DFT results

* BaScGeH (space group P3m1, no. 156), constrained to the BaAlGeH lattice: DFT (PBEsol) average electron effective mass 1.09 m0
* Cu2SeTe (space group P-6m2, no. 187): DFT (r2SCAN) volume 18.8 Å3/atom
* Eu14Ga3As9P3 (space group R3, no. 146): PBE+U magnetic moment 3.35 μB/atom
* MnFeNi6 (space group Cmmm, no. 65): MEAM (force field) min. optical phonon freq. at Γ (imag. as negative) 141.1 cm^-1
* RuAg (space group P-6m2, no. 187): DFT (PBE) volume 15.8 Å3/atom
* TeGeO4 (space group Cmmm, no. 65): SevenNet-0 (machine-learned potential) min. optical phonon freq. at Γ (imag. as negative) -206.2 cm^-1
* L12 Pd3Sn (space group Pm-3m, no. 221), constrained to the Pd3Ga lattice: DFT (PBEsol) (remark: doubtful) N(E) within ~0.2 eV of E_F 0.224 states/eV per atom
* Sn2GeSiSe8 (space group Pmmm): DFT (PBE) volume 26.2 Å3/atom
* CoAg2Cu5 (space group P3m1, no. 156): PET-OMat-S (machine-learned potential) heat of formation 0.16 eV atom⁻¹
* HfVSe4, sheet, +4% biaxial strain in its plane: DFT-LDA magnetic moment 0.18 μB/atom
* SnC7 (space group P-43m): HSE06@PBE calculated VBM–CBM gap 2.40 eV
* FeScO3 (space group R32, no. 155): DFT (r2SCAN) highest spin moment of any atom 3.818 μB; vs lab value: FeScO3 (R3c): ordered moment = 3.71 μB (for Fe, 5 K, neutron powder diffraction)
* Ge4S2SeTe (space group Cm), +3% uniaxial strain along [001]: DFT (PBEsol) (remark: doubtful: the gap is so narrow that the bands may be inverted) average electron effective mass 0.17 m0
* MnFe2Co3 (space group Pmmm, no. 47): DFT (PBEsol) (remark: doubtful) N(E) within ~0.2 eV of E_F 1.489 states/eV per atom, spin polarization around the Fermi energy 4.87 %, highest spin moment of any atom 2.008 μB
* HfGe2SiO8 (space group Pm), -0.8% biaxial strain in the (001) plane: SevenNet-0 (machine-learned potential) strain energy 1.345 meV/atom, average in-plane normal stress (+ tensile, − compressive) -2.681 GPa
* B2 PdMn: DFT-LDA N(E) within ~0.4 eV of E_F 0.625 states/eV per atom, highest spin moment of any atom 3.749 μB; vs lab value: PdMn (P4/mmm): ordered moment = 4.4 μB (for Mn, neutron diffraction)